formula  space group  system  functional  cell volume per atom [Å3/atom]  expt.
MoAl3  I4/mmm  +1.6% uniaxial strain along [110]  SevenNet-l3i5 (machine-learned potential)  15.3  unstrained MoAl3 (Cm): volume 15.11 Å³/atom (diffraction)
CdHgTe2  No. 115  -  MACE-MPA-0 (machine-learned potential)  36.9  -
Zn3InAlO6  No. 160  -  PET-OMat-S (machine-learned potential)  11.9  -
Pt4Ni4GeSi7  No. 6  (001) in-plane biaxial strain of -3.6%  DFT-PBEsol  13.1  -
dysprosium dialuminide  No. 227  -  CHGNet 0.3.0 (machine-learned potential)  20.3  -
In2SeS  No. 187  -  SevenNet-l3i5+D3(BJ) (machine-learned potential)  28.1  -
GeTiO4  No. 186  -  LDA+U  22.7  -
Ti2Cd  I4/mmm  -  rVV10  18.5  volume 18.36 Å³/atom (diffraction)
WRuO4  No. 65  -  DFT-PBE  11.1  -
HfNbTi2Si4  Pmmm  -  DFT-PBEsol  15.3  -
Ag2CuSn  No. 225  -  DFT-PBEsol  17.0  -
monoclinic HfO2  P21/c  +2% biaxial strain in the (001) plane  DFT-PBE  11.9  unstrained HfO2 (P21/c): volume 11.53 Å³/atom (diffraction)